{"compound": "triclinic Hg3W7As2S12", "space_group": "P1, No. 1", "method": "HSE06", "heat of formation [eV/atom]": -0.66}
{"compound": "orthorhombic dicalcium plumbide", "space_group": "Pnma, No. 62", "method": "r2SCAN, Reuss's bound at 300 K", "Reuss bulk modulus K_R at 300 K (r2SCAN) [GPa]": 28.6}
{"compound": "monoclinic HfNbS4", "space_group": "P2/m, No. 10", "system": "wavelength: 633, thickness: 10", "method": "r²SCAN", "minimum ħω_p over polarizations [eV]": 0.88, "optical transmission window width above the lowest-energy plasmon [eV]": 0.04, "reflectance at 633 nm [%]": 32, "plasmonic quality factor −ε_1/ε_2 at 633 nm": 0.00, "L*": 64, "redness (a*)": -4}
{"compound": "LiMgIn2", "space_group": "I4/mmm", "method": "PBEsol", "volume per atom [Å^3/atom]": 21.0}
{"compound": "cubic Pt2CuZn", "space_group": "Fm-3m, No. 225", "method": "PBEsol", "electrical resistivity of a square nanowire 8 nm wide at 300 K [μΩ·cm]": 28.9}
{"compound": "monoclinic KLuZrSe4", "space_group": "P2/m, No. 10", "method": "r²SCAN", "magnetic moment [μB per atom]": 0.00}
{"compound": "trigonal K3PtH6", "space_group": "P-3m1, No. 164", "method": "PBEsol", "calculated band gap [eV]": 0.00}
{"compound": "Rb2Br3ClF2", "space_group": "P4mm", "method": "HSE06", "calculated band gap [eV]": 2.92}
{"compound": "tetragonal Ba2Cd2BiSb3", "space_group": "P-4m2, No. 115", "method": "r2SCAN+rVV10", "heat of formation [eV/atom]": -0.76}
{"compound": "tetragonal TlAlO2", "space_group": "I-42d, No. 122", "method": "HSE06", "volume per atom [Å^3/atom]": 15.3, "lab value": "TlAlO2 (R-3m): volume 14.90 Å³/atom (diffraction)"}
{"compound": "BaPtSb", "space_group": "P-6m2", "method": "anisotropic Eliashberg theory in r2SCAN", "T_c (anisotropic Eliashberg, r2SCAN) [K]": 1.9, "lab value": "superconducting temperature 1.64 K (by heat capacity, on single crystals)"}
{"compound": "tetragonal RbNaMg2F6", "space_group": "P4mm, No. 99", "method": "r²SCAN", "electronic part of the relative permittivity (ε_el)": 2.01, "wavenumber of the softest optical phonon [1/cm]": 59, "frequency of the highest optical mode at the Γ point (LO–TO splitting included) [1/cm]": 573, "Pekar factor 1/ε_∞ − 1/ε_0": 0.427}
{"compound": "CsF", "space_group": "P63/mmc", "method": "a learned potential, harmonic, on a structure that the potential relaxed and DFT didn't", "lowest Γ-point optical phonon frequency from a machine-learned potential (negative if imaginary) [1/cm]": 34, "highest Γ-point phonon frequency without LO-TO splitting (machine-learning potential) [1/cm]": 243, "lowest vibrational wavenumber among modes that double the unit cell (machine-learned force field, negative when imaginary) [1/cm]": 27, "MLIP minimum phonon frequency ω_min (negative if imaginary, otherwise 0) [1/cm]": 0, "upper limit of the phonon spectrum predicted by an ML potential [1/cm]": 262, "⟨ω_ph⟩ (ML potential) [1/cm]": 110, "lab value": "CsF (Fm-3m): highest zone-centre phonon 127 cm⁻¹ (film, far-infrared transmission)"}
{"compound": "triclinic divanadium pentoxide", "space_group": "P1, No. 1", "method": "r²SCAN", "heat of formation [eV/atom]": -2.44, "lab value": "V2O5 (Pmmn): formation enthalpy -373 kcal/mol (298 K)"}
{"compound": "La(CN2)F", "space_group": "Cmcm", "method": "PBEsol, quasi-harmonic to first order", "average linear thermal expansion coefficient at 300 K (PBEsol) [ppm/°C]": 14.4, "PBEsol mean coefficient of linear thermal expansion (CLTE) between 300 and 1000 K [ppm/°C]": 15.4, "thermodynamic Gruneisen parameter γ_th from PBEsol at T = 300 K": 1.77}
{"compound": "monoclinic NaLi4ReO6", "space_group": "C2, No. 5", "method": "r²SCAN", "volume per atom [Å^3/atom]": 9.3}
{"compound": "rhombohedral Li5Ba2Cu4", "space_group": "R3m, No. 160", "method": "r²SCAN", "magnetic moment [μB per atom]": 0.08}
{"compound": "monoclinic Rb2Hg3Se4", "space_group": "Cm, No. 8", "method": "r2SCAN+rVV10", "separation ΔE between the top valence band and the next lower band at the hole band edge [eV]": 0.37, "closest approach in energy of the next band to the lowest conduction band in the vicinity of the CBM [eV]": 0.87, "minimum VB1–VB2 splitting over states near the VBM [eV]": 0.27}
{"compound": "Li6NiZn2Si3", "space_group": "I-4m2", "method": "r²SCAN", "heat of formation [eV/atom]": -0.32}
{"compound": "hexagonal Nb2Sb3S4Cl", "space_group": "P-6m2, No. 187", "method": "vdW-DF-cx", "heat of formation [eV/atom]": -0.79}
{"compound": "rhombohedral InRhO3", "space_group": "R3c, No. 161", "system": "temperature: 300", "method": "Boltzmann equation in PET-OMAD, on a structure that the potential relaxed and DFT didn't", "Tr(κ_L)/3 at 300 K (BTE, ML interatomic potential) [W m-1 K-1]": 18.13, "lattice thermal conductivity along the most conductive direction at 300 K from the Boltzmann transport equation with a machine-learned potential [W m-1 K-1]": 19.13, "lowest directional lattice thermal conductivity at 300 K from the Boltzmann transport equation with a machine-learning interatomic potential [W m-1 K-1]": 16.12, "anisotropy factor κ_lat(max)/κ_lat(min) at T = 300 K from the BTE with MLIP force constants": 1.19, "mean phonon thermal conductivity κ_ph at 300 K for isotopically pure material (Boltzmann transport, machine-learned force field) [W m-1 K-1]": 18.15, "mean relative phonon linewidth at 300 K (BTE, machine-learning potential) [%]": 1.0}
{"compound": "trigonal YMgPS", "space_group": "P3m1, No. 156", "method": "GW (G0W0 from r2SCAN)", "calculated band gap [eV]": 2.60}
{"compound": "tetragonal RaBaZnN2", "space_group": "P4/mmm, No. 123", "method": "HSE06", "calculated direct band gap [eV]": 1.10, "calculated energy gap including spin-orbit interaction [eV]": 0.84}
{"compound": "rhombohedral KSb(PO4)2", "space_group": "R-3, No. 148", "method": "r²SCAN", "density [g cm⁻³]": 3.47, "formation energy ΔE_cp relative to the most competing phases [meV/atom]": -22, "cohesive energy [eV/atom]": 4.92}
{"compound": "trigonal BiSnTe", "space_group": "P-3m1, No. 164", "method": "r2SCAN+rVV10", "heat of formation [eV/atom]": -0.15}
{"compound": "orthorhombic CsPdCl3", "space_group": "Ibam, No. 72", "method": "r²SCAN", "density [g cm⁻³]": 3.61, "formation energy ΔE_cp relative to the most competing phases [meV/atom]": 13, "cohesive energy [eV/atom]": 3.09}
{"compound": "orthorhombic ThTe5", "space_group": "Cmcm, No. 63", "method": "r2SCAN+rVV10", "volume per atom [Å^3/atom]": 32.6}
{"compound": "tetragonal ScVGeH", "space_group": "I4/mmm, No. 139", "method": "PBEsol", "room-temperature resistivity [μΩ·cm]": 22.4}
{"compound": "trigonal Mo2TeS3", "space_group": "P3m1, No. 156", "method": "r2SCAN+D4", "magnetic moment [μB per atom]": 0.00}
{"compound": "δ-yttrium(II) hydride", "method": "phonons alone in PBEsol, at 300 K", "electron MFP at 300 K [nm]": 11.7}
{"compound": "Rb2MnCl6", "space_group": "Fm-3m", "method": "r2SCAN+U+rVV10", "electron band mass [m₀]": 1.28}
{"compound": "tetragonal NaLiO", "space_group": "P4/nmm, No. 129", "method": "vdW-DF3-opt2", "volume per atom [Å^3/atom]": 10.1}